When unstrained MnGa4 (cubic PtHg4 type, Im-3m) is measured, the ordered moment is 0.8 μB (for Mn, 1.5 K, neutron powder diffraction). Calculations on MnGa4 (No. 229) (shear strain of +3% between the [110] and [001] directions) with HSE06 (remark: not the ground state) yield a near-Fermi-level density of states (DOS, window half-width ≈ 0.2 eV) of 0.295 states/eV per atom, a spin polarization around the Fermi energy of 39.01 %, a largest single-site spin moment (m_max) of 1.825 μB, a strain energy E_s of 2.425 meV per atom and a shear stress component of 1.688 GPa.
With HSEsol+SOC, we obtain for CsScH2P2O8 (No. 14) (uniaxial strain ∥ [100]: +4.5%) a calculated smallest direct gap of 6.797 eV.
Calculations on PdPtSi2 (No. 26) with TM yield a near-Fermi-level density of states (DOS, window half-width ≈ 0.2 eV) of 0.243 states/eV per atom.
With PBEsol, we obtain for Sr3Cd2Sn2 (Immm) a heat of formation of -0.53 eV per atom.
With HSE06, we obtain for CrNiPd6 (No. 123) (remark: not the ground state; doubtful: the run may have ended in a false, metastable or unconverged electronic or spin state) a magnetic moment per atom of 0.75 μ_B/atom.
With PET-OMat-S (machine-learned potential), we obtain for Zr2PdNiCu2In2 (No. 115) a volume of 16.8 Å3/atom.
Calculations on MnFeCo2Pd4 (No. 25) with r2SCAN yield a magnetic moment per atom of 1.50 μ_B/atom.
As measured, ScB12 (Fm-3m) at ambient pressure has a volume of 7.80 Å³/atom (diffraction). With BEEF-vdW, we obtain for ScB12 (No. 225) (at p = 1.5 GPa) a volume of 7.8 Å3/atom.
Calculations on MgCdCl2 (P63/mmc) with LDA (remark: doubtful: the gap is so narrow that the bands may be inverted) yield a hole effective mass m_h* harmonically averaged over directions of 0.320 m_0.
With PBEsol, we obtain for CaAt2 (P-3m1) (+1% biaxial strain in the (0001) plane) a hole effective mass m_h* harmonically averaged over directions of 0.580 m_0.
Calculations on La4PtO8 (Cmmm) with r²SCAN+D3(BJ)-ATM yield a volume of 14.4 Å3/atom.
With BEEF-vdW, we obtain for GdAu2Ge2 (No. 139) a magnetic moment per atom of 1.38 μ_B/atom.
Calculations on HfWTi3C5 (No. 160) with PET-MAD-S 1.6 (machine-learned potential) (remark: without LO-TO splitting) yield a highest optical phonon frequency at Γ of 705 1/cm.
Calculations on Sr2Pd2TeSeO12 (No. 5) with PBEsol yield a low-frequency dielectric constant of 10.4.
With HSE06, we obtain for ε-Fe2N-type W2C a near-Fermi-level density of states (DOS, window half-width ≈ 0.2 eV) of 0.435 states/eV per atom.
Measurements on CuCrS2 (R3m) find a volume of 16.20 Å³/atom (4 K, diffraction). Calculations on CuCrS2 (P63/mmc) with PBEsol yield a volume of 17.6 Å3/atom.
With HSE06, we obtain for Ti2TaFe (P4/mmm) a calculated band gap of 0.00 eV.
With vdW-DF, we obtain for In4Ga2Te3Se3 (No. 156) ((0001)-plane biaxial strain: -2.4%) a calculated band gap of 0.74 eV.
Calculations on ZrPt2In (No. 131) with r²SCAN+SOC yield a near-Fermi-level density of states (DOS, window half-width ≈ 0.4 eV) of 0.580 states/eV per atom.
Calculations on Zr3Ni4 (No. 139) with MACE-MPA-0 (machine-learned potential) (remark: without LO-TO splitting) yield a highest optical phonon frequency at Γ of 178 1/cm.
With r2SCAN, we obtain for SrMg4Ag5 (P4/mmm) a calculated band gap of 0.00 eV.
Calculations on ZrCd2 (No. 141) ((001)-plane biaxial strain: -0.75%) with r2SCAN yield a near-Fermi-level density of states (DOS, window half-width ≈ 0.4 eV) of 0.853 states/eV per atom, a strain energy E_s of 0.933 meV per atom and a half-trace of the in-plane stress tensor (compression negative) of -0.681 GPa.
Calculations on Sr2SnBr8 (C2/m) with DD-r²SCANH yield a reflectivity at 589 nm of 9.950 %, a RI at 589 nm of 1.922, an absorption index k at 589 nm of 0.000, a RI at 193 nm of 2.347 and an absorption index k at 193 nm of 0.163.
With r2SCAN, we obtain for Ti2MoNi (No. 123) (at the lattice parameters of Ti2MoPd) a near-Fermi-level density of states (DOS, window half-width ≈ 0.2 eV) of 0.908 states/eV per atom, an average Fermi velocity of 3.100 10⁵ m/s, a VRH shear modulus G of 38.60 GPa, an E_Hill of 105.1 GPa, an elastic stiffness constant C13 of 71.62 GPa and an elastic stiffness constant C33 of 217.1 GPa.
Calculations on Sc4In3N7 (No. 139) (I4/mmm ordering, 38% unlike pairs) with TPSS (remark: doubtful: it includes the strain energy of another functional's geometry) yield a heat of formation of -1.03 eV per atom.
Calculations on TiIrSi (No. 62) (at p = 10 GPa) with r2SCAN yield a reflectivity at 589 nm of 51.74 %, a RI at 589 nm of 3.642, an absorption index k at 589 nm of 2.940, a RI at 193 nm of 1.973 and an absorption index k at 193 nm of 2.182.
With PBEsol, we obtain for SrMgSn2Se4 (No. 74) (Imma ordering, 46% unlike pairs) a heat of formation of -0.96 eV per atom.
With r²SCAN-L, we obtain for RuFeP2 (No. 11) ((001)-plane biaxial strain: +0.5%) a magnetic moment per atom of 0.09 μ_B/atom.
Calculations on Fe6AlGe (P-6m2) (no spin) with r2SCAN yield a volume of 11.0 Å3/atom.
As measured, AgAlS2 (P3m1) has a volume of 18.14 Å³/atom (diffraction). Calculations on AgAlS2 (No. 156) with B3LYP yield a volume of 19.3 Å3/atom.
With PBEsol, we obtain for TaRuCoNi (Pmmm) a heat of formation of -0.28 eV per atom.
With r2SCAN, we obtain for Ni2Pd5 (No. 12) a magnetic moment per atom of 0.52 μ_B/atom.